DFT results

hybrid DFT (HSE06) predicts that PbSb2O6-type manganese antimonate has a calculated band gap E_g of 2.68 eV. In the lab, MnSb2O6 (P321) shows a band gap of 1.78 eV (nanostructure, photoacoustic spectroscopy).

hybrid DFT (HSE06) gives YAg2GaS4 (I-4) a calculated band gap E_g of 2.77 eV.

mTASK gives GaN (gallium(III) nitride) (Cmc2_1) a calculated band gap E_g of 2.81 eV. In the lab, GaN (wurtzite, P63mc) shows a band gap of 3.4 eV (optical).

AK13 gives In2PAs (I-42d) a calculated band gap E_g of 1.12 eV.

revM06 gives CaSiTeO6 (P-6c2) (uniaxial [0001] strain of +4.5%, laterally clamped) a calculated band gap E_g of 7.41 eV.

mBEEF gives GaAl2N3 (P3m1) (remark: doubtful: the cell isn't fully relaxed) a calculated band gap E_g of 3.61 eV. As measured, GaAl2N3 (alloy, P63mc) has a band gap of 4.87 eV (film, optical transmittance and reflectance).

PBEsol0 predicts that In5GaP5As (P3m1) has a calculated band gap E_g of 1.52 eV.

DFT (LDA) predicts that HgZn2S3 (Cm) has a calculated band gap E_g of 0.49 eV.

r²SCAN+D3(BJ) gives HfSe2Br2 (C2/m) a calculated band gap E_g of 1.39 eV.

AM05 gives BaCaNb2B8 (Immm) a calculated band gap E_g of 0.00 eV.

hybrid DFT (HSE06) predicts that KMgAs (P4/nmm) has a calculated band gap E_g of 1.97 eV.

DFT (LDA) predicts that KSrRhF6 (P312) has a calculated band gap E_g of 1.96 eV.